According to DFT-r2SCAN, TiAl2BaO6 in #155 has a unit-cell parameter a of 5.286 Å, a lattice parameter c of 13.37 Å, a density ρ of 5.161 g cm⁻³ and a mean nearest-neighbor separation of 1.919 Å.
At the DFT-PBE level, ordered Sc0.2Ga0.4Al0.4N in #12 shows a unit-cell parameter a of 9.902 Å, a lattice parameter b of 3.016 Å, a lattice parameter c of 7.393 Å, a density ρ of 5.313 g cm⁻³ and a mean nearest-neighbor separation of 2.060 Å.
According to DFT-PBEsol, Ta2O5 in #139 (under 2.5 GPa) has a unit-cell parameter a of 5.216 Å, a lattice parameter c of 9.440 Å, a density ρ of 5.714 g cm⁻³, a mean nearest-neighbor separation of 1.891 Å, a d_min(O–first shell) of 1.866 Å and a first-shell O bond distance (max.) of 1.909 Å. Measurements on Ta2O5 (α, tetragonal) at ambient pressure find a density of 8.37 g/cm³.
At the DFT-PBE level, Ga2Al2As3Bi in Pm (-1% uniaxial strain along [100]) shows a unit-cell parameter a of 7.171 Å, a lattice parameter b of 4.196 Å, a lattice parameter c of 7.259 Å, a density ρ of 5.046 g cm⁻³, a mean nearest-neighbor separation of 2.516 Å and a d_min(Al–first shell) of 2.463 Å.
At the DFT-PBEsol level, Ga2Hg2Mn in #69 (remark: not the ground state) shows a unit-cell parameter a of 5.901 Å, a lattice parameter b of 7.552 Å, a lattice parameter c of 8.870 Å, a density ρ of 10.01 g cm⁻³, a mean nearest-neighbor separation of 2.503 Å and a d_min(Hg–first shell) of 2.663 Å.
At the DFT-r2SCAN level, Cu2Sb in #129 (uniaxial strain ε = -1% along [110]) shows a unit-cell parameter a of 3.990 Å, a lattice parameter c of 6.071 Å, a density ρ of 8.553 g cm⁻³, a mean nearest-neighbor separation of 2.593 Å, a d_min(Cu–first shell) of 2.566 Å and a first-shell Cu bond distance (max.) of 2.849 Å. In experiments on unstrained Cu2Sb (P4/nmm), the density is 8.339 g/cm³. In experiments on unstrained Cu2Sb (γ (C38), P4/nmm), a = 3.97, c = 6.07 Å.
At the DFT-PBEsol level, Pb4C3Ge in P-4m2 (-3% biaxial strain in the (001) plane) shows a unit-cell parameter a of 3.724 Å, a lattice parameter c of 12.30 Å, a density ρ of 9.124 g cm⁻³, a mean nearest-neighbor separation of 2.359 Å, a d_min(Ge–first shell) of 2.824 Å and a first-shell Ge bond distance (max.) of 2.824 Å.
At the DFT-PBEsol level, HFeS2 in P-1 (at 6 GPa) shows a unit-cell parameter a of 5.280 Å, a lattice parameter b of 5.334 Å, a lattice parameter c of 7.723 Å, a density ρ of 4.204 g cm⁻³, a mean nearest-neighbor separation of 1.844 Å and a mean first-shell distance at the S site of 2.043 Å.
At the DFT-PBE level, Hf2Ti3C5 in R-3m (+0.5% biaxial strain in the (0001) plane) shows a unit-cell parameter a of 3.182 Å, a lattice parameter c of 38.44 Å, a density ρ of 8.284 g cm⁻³, a mean nearest-neighbor separation of 2.233 Å, a d_min(C–first shell) of 2.208 Å and a first-shell C bond distance (max.) of 2.288 Å.
According to DFT-PBE, ordered SrHf0.5Ti0.5O3 in #123 (under 5 GPa) has a unit-cell parameter a of 4.026 Å, a lattice parameter c of 7.979 Å, a density ρ of 6.390 g cm⁻³, a mean nearest-neighbor separation of 2.133 Å, a d_min(Hf–first shell) of 2.013 Å and a first-shell Hf bond distance (max.) of 2.077 Å.
At the DFT-PBE level, FeRu in #65 shows a unit-cell parameter a of 2.862 Å, a lattice parameter b of 4.373 Å, a lattice parameter c of 4.235 Å, a density ρ of 9.834 g cm⁻³, a mean nearest-neighbor separation of 2.556 Å and a shortest distance between ruthenium and a neighbouring atom of 2.556 Å.
According to r2SCAN+D3(BJ), NbAlAs2Cl2 in #10 has a unit-cell parameter a of 6.220 Å, a lattice parameter b of 3.018 Å, a lattice parameter c of 6.677 Å, a density ρ of 4.544 g cm⁻³, a mean nearest-neighbor separation of 2.527 Å and a β (conventional cell) of 96.82 °.
At the DFT-r2SCAN level, a nanosheet of TiOBr shows a unit-cell parameter a of 3.377 Å, a lattice parameter b of 4.024 Å, a mean nearest-neighbor separation of 2.203 Å and a thickness excluding van der Waals radii of 5.185 Å.
At the DFT-r2SCAN level, Ba2PbSnO6 in P4/mmm (-1% biaxial strain in the (001) plane) shows a unit-cell parameter a of 4.173 Å, a lattice parameter c of 8.494 Å, a density ρ of 7.821 g cm⁻³, a mean nearest-neighbor separation of 2.246 Å, a d_min(Pb–first shell) of 2.086 Å and a first-shell Pb bond distance (max.) of 2.198 Å.
At the DFT-PBEsol level, CrTaN2 in #123 shows a unit-cell parameter a of 3.028 Å, a lattice parameter c of 4.225 Å, a density ρ of 11.19 g cm⁻³, a mean nearest-neighbor separation of 2.112 Å, a d_min(N–first shell) of 2.112 Å and a first-shell N bond distance (max.) of 2.141 Å.
At the DFT-PBEsol level, CsRbOs4O12 in I-4m2 shows a unit-cell parameter a of 7.151 Å, a lattice parameter c of 10.11 Å, a density ρ of 7.525 g cm⁻³, a mean nearest-neighbor separation of 2.028 Å, a d_min(O–first shell) of 1.881 Å and a first-shell O bond distance (max.) of 1.926 Å.
According to PBE+D3(BJ), SnMgO2 in #99 (under 6 GPa) has a unit-cell parameter a of 3.815 Å, a lattice parameter c of 3.977 Å, a density ρ of 5.022 g cm⁻³, a mean nearest-neighbor separation of 2.038 Å, a d_min(O–first shell) of 1.986 Å and a first-shell O bond distance (max.) of 2.194 Å.
According to DFT-PBE, emplectite BiCuS2 (+2.4% biaxial strain parallel to (001)) has a unit-cell parameter a of 6.435 Å, a lattice parameter b of 4.043 Å, a lattice parameter c of 14.10 Å, a density ρ of 6.096 g cm⁻³, a mean nearest-neighbor separation of 2.403 Å and a d_min(S–first shell) of 2.308 Å. Measurements on BiCuS2 (Pnma) find a = 6.134, b = 3.911, c = 14.548 Å (diffraction, on the paper's own axes). Measurements on unstrained BiCuS2 (emplectite, Pnma) find a density of 6.38 g/cm³ (298 K, specific gravity).
At the DFT (LDA) level, B2NP in #160 (+1% biaxial strain parallel to (0001)) shows a unit-cell parameter a of 2.904 Å, a lattice parameter c of 14.30 Å, a density ρ of 3.175 g cm⁻³, a mean nearest-neighbor separation of 1.680 Å, a d_min(P–first shell) of 1.847 Å and a first-shell P bond distance (max.) of 1.947 Å.
At the DFT-r2SCAN level, 51R-SiC (+1% biaxial strain parallel to (0001)) shows a unit-cell parameter a of 3.108 Å, a lattice parameter c of 128.2 Å, a density ρ of 3.166 g cm⁻³, a mean nearest-neighbor separation of 1.892 Å, a d_min(C–first shell) of 1.889 Å and a first-shell C bond distance (max.) of 1.901 Å. As measured, unstrained SiC (51R, R3m) has a = 3.08, c = 129 Å and a density of 3.218 g/cm³ (300 K).
According to DFT-PBE, R-phase FeBiO3 has a unit-cell parameter a of 5.619 Å, a lattice parameter c of 14.01 Å, a density ρ of 8.135 g cm⁻³ and a mean nearest-neighbor separation of 2.026 Å. As measured, it has a = 5.58, c = 13.872 Å (295 K, diffraction) and a density of 8.38 g/cm³ (bulk).
According to DFT-PBE, ordered In0.5Ga0.5As in #156 (+3% biaxial strain parallel to (11-20)) has a unit-cell parameter a of 4.289 Å, a lattice parameter c of 14.32 Å, a density ρ of 4.987 g cm⁻³, a mean nearest-neighbor separation of 2.597 Å, a d_min(As–first shell) of 2.559 Å and a first-shell As bond distance (max.) of 2.741 Å.
At the DFT-PBEsol level, AlGa5N5P in #156 (under 4 GPa) shows a unit-cell parameter a of 3.232 Å, a lattice parameter c of 16.10 Å, a density ρ of 5.432 g cm⁻³, a mean nearest-neighbor separation of 1.956 Å, a d_min(P–first shell) of 2.199 Å and a first-shell P bond distance (max.) of 2.333 Å.
At the DFT-PBEsol level, InTlNP in #160 shows a unit-cell parameter a of 3.843 Å, a lattice parameter c of 19.58 Å, a density ρ of 7.244 g cm⁻³, a mean nearest-neighbor separation of 2.324 Å, a d_min(P–first shell) of 2.509 Å and a first-shell P bond distance (max.) of 2.561 Å.